DFT results

With HISS, we obtain for Cd4SSe3 in Pm an average volume per atom of 27.6 A^3/atom.

Calculations on In3AlP3As in Amm2 (-1.2% biaxial strain in the (010) plane) with CHGNet 0.3.0 (machine-learned potential) yield an average volume per atom of 25.3 A^3/atom.

With PET-OMat-S (machine-learned potential), we obtain for anatase-type ZrO2 an average volume per atom of 14.6 A^3/atom. Measurements on ZrO2 (P21/c) find a volume of 11.73 Å³/atom (298 K, diffraction).

Calculations on Ca4ZnSe5 in No. 119 with SevenNet-l3i5 (machine-learned potential) yield an average volume per atom of 33.0 A^3/atom.

Calculations on Pd (+2.4% uniaxial strain along [110]) with r²SCAN yield an average volume per atom of 15.0 A^3/atom. Experiment gives unstrained Pd (Fm-3m) a volume of 14.75 Å³/atom (diffraction).

With PET-OMAD-S (machine-learned potential), we obtain for Pd3Zn in No. 221 (+0.75% biaxial strain in the (001) plane) an average volume per atom of 14.2 A^3/atom.

With r²SCAN, we obtain for zinc-blende GaAs in F-43m an average volume per atom of 22.7 A^3/atom. Experimentally, it has a volume of 22.59 Å³/atom (diffraction).

Calculations on In6AlP4As3 in No. 160 with r²SCAN yield an average volume per atom of 26.1 A^3/atom.

Calculations on SrCd2O3 in No. 71 with r²SCAN yield an average volume per atom of 14.9 A^3/atom.

Calculations on Ba2LaNbO6 in C2/m (+2% uniaxial strain along [100]) with HSE06 yield an average volume per atom of 16.2 A^3/atom. As measured, unstrained Ba2LaNbO6 (C2/m) has a volume of 15.61 Å³/atom (300 K, diffraction).

With LDA, we obtain for ordered HgSn0.5Si0.5As2 in No. 82 (-1% biaxial strain in the (001) plane) an average volume per atom of 25.2 A^3/atom.

With LDA, we obtain for CaIrZn in No. 74 an average volume per atom of 17.0 A^3/atom.

With LDA, we obtain for PbGe2Si2 in No. 44 an average volume per atom of 23.4 A^3/atom.

Calculations on Ca2Ag3In in Cm with r²SCAN yield an average volume per atom of 24.0 A^3/atom.

Calculations on MgTe in No. 160 (at 2 GPa) with PET-OMat-S (machine-learned potential) yield an average volume per atom of 32.8 A^3/atom. Experimentally, MgTe (P63mc) at ambient pressure has a volume of 32.42 Å³/atom (diffraction).

With PBEsol+D3, we obtain for chalcopyrite AgAlS2 an average volume per atom of 20.4 A^3/atom. Experiment gives it a volume of 20.80 Å³/atom (diffraction).